Simulation summary

## rhombohedral moly disulfide, (0001) in-plane biaxial strain of +1.5%
r²SCAN+rVV10 results
wavenumber of the lowest-lying optical phonon at the Brillouin zone centre (negative if imaginary): 282.6 cm-1

## Zr3Ge3N8 (space group R3), -1% biaxial strain in the (0001) plane
r²SCAN results
remark: doubtful
directional harmonic mean hole mass ⟨1/mh*⟩⁻¹: 2.285 mₑ

## Zn2CaP2 (space group P-3m1)
SCAN results
directional harmonic mean hole mass ⟨1/mh*⟩⁻¹: 0.241 mₑ

## ordered WGe0.5Si1.5 (space group I41md)
MACE-MPA-0 (machine-learned potential) results
E_form: -0.24 eV per atom

## diamond cubic elemental silicon (space group Fd-3m)
optB86b-vdW results
K0: 91 GPa
observed: bulk modulus 98 GPa (diamond)

## gray As (space group R-3m), +1.2% uniaxial strain along [1-100]
PBE+D4 results
wavenumber of the lowest-lying optical phonon at the Brillouin zone centre (negative if imaginary): 152.2 cm-1

## ordered NbAs0.5P0.5 (space group Imm2), +1% strain along [100], no Poisson relaxation
GGA-PBE results
energy relative to the unstrained structure: 1.573 meV/atom
uniaxial normal stress (compression negative): 2.917 GPa

## CdGaInO4 (space group R3m)
PET-OMat-S (machine-learned potential) results
volume per atom: 13.3 A^3/atom

## ordered Al1.5Ga0.5O3 (space group Cm), (010) in-plane biaxial strain of -4.5%, no out-of-plane cell relaxation
r²SCAN results
energy relative to the unstrained structure: 65.80 meV/atom
mean in-plane stress σ∥ (positive = tensile): -26.37 GPa

## CsCl-type ScMg, starting from the CsCl-type structure
PET-OMat-S (machine-learned potential) results
volume per atom: 23.3 A^3/atom

## SnSiO4 (space group Cmmm)
GW (G0W0@PBE) results
theoretical minimum vertical band gap: 3.704 eV

## In4PAs3 (space group R3m), at 4 GPa
GGA-PBEsol results
lattice parameter a: 4.187 angstrom
cell parameter along the c axis: 40.97 angstrom
calculated density: 5.728 g/cm^3
nearest-neighbor distance averaged over all atoms: 2.551 angstrom
shortest center-to-vertex distance in the In coordination polyhedron: 2.504 angstrom
distance from indium to the furthest atom in its first coordination sphere: 2.585 angstrom

## ordered Sb0.5As1.5Ga (space group P3m1)
rSCAN results
electronic density of states near the Fermi level (within about 0.2 eV): 0.263 states/eV per atom

## TiNbCu4 (space group Amm2), +0.5% biaxial strain in the (001) plane
GGA-PBEsol results
electronic density of states near the Fermi level (within about 0.2 eV): 0.637 states/eV per atom
energy relative to the unstrained structure: 0.337 meV/atom
mean in-plane stress σ∥ (positive = tensile): 0.935 GPa

## TaHfC2 (space group R-3m)
GGA-PBE results
electronic density of states near the Fermi level (within about 0.2 eV): 0.276 states/eV per atom
average electron speed at the Fermi level: 7.527 10⁵ m/s

## lanthanum pyrosilicate (space group P21/m), (001) in-plane biaxial strain of +0.5%
GGA-PBEsol results
static k value: 11.3

## manganese aluminium boride MAB phase, +2.4% [100] uniaxial strain
GGA-PBE results
volume per atom: 9.2 A^3/atom
observed: unstrained Mn2AlB2 (Cmmm): volume 9.35 Å³/atom (diffraction)

## GaBiSe2Te (space group R3m)
PBE+D3(BJ) results
calculated density: 7.049 g/cm^3
nearest-neighbor distance averaged over all atoms: 2.797 angstrom
lattice parameter a: 4.045 angstrom
cell parameter along the c axis: 28.14 angstrom
average Bi-site bond length (6 nearest neighbors): 2.947 angstrom

## WSSe (space group P-6m2), +2% biaxial strain in the (0001) plane
HSE06 results
theoretical energy band gap: 0.92 eV
observed: WSSe (P3m1): optical gap 1.9 eV (film, 1 layer, 0 K, photoluminescence)

## barium selenite (space group P21/m)
GGA-PBEsol results
wavenumber of the lowest-lying optical phonon at the Brillouin zone centre (negative if imaginary): 67.86 cm-1
average high-frequency dielectric constant: 3.525
directionally averaged long-wavelength refractive index: 1.877

## GaIn6Sb7 (space group R3m), (0001) in-plane biaxial strain of -0.8%
GGA-PBE results
theoretical energy band gap: 0.00 eV

## V2Se5 (space group I4/mmm), P = 3 GPa
PET-OMat-S (machine-learned potential) results
volume per atom: 32.7 A^3/atom

## CsMnI3 (space group P63/mmc)
PW91+U results
largest single-site spin moment (m_max): 4.560 μ_B
observed: ordered moment 3.7 μB (for Mn, at a low temperature, by neutron scattering)

## MoW5N6 (space group P-6m2), P = 20 GPa
MS2 results
volume per atom: 9.7 A^3/atom